We ran PET-OMAD-S (machine-learned potential) on Al2NP in R-3m (remark: without LO-TO splitting) and found that its highest optical phonon frequency at Γ is 494 1/cm.
We ran DFT (r2SCAN) on ZrNbCN in P3m1 and found that its resistivity–mean free path product in the basal plane is 35.37 10⁻¹⁶ Ω m² and its out-of-plane (c-axis) ρλ product is 17.37 10⁻¹⁶ Ω m².
When RhCuAl2 in P4/mmm is calculated with DFT (PBE) (remark: without LO-TO splitting), the highest optical phonon frequency at Γ is 354 1/cm.
We ran LDA+U on O1-lithium titanium disulfide and found that its volume per atom is 15.2 Å³/atom. As measured, LiTiS2 (P-3m1) has a volume of 16.03 Å³/atom (diffraction).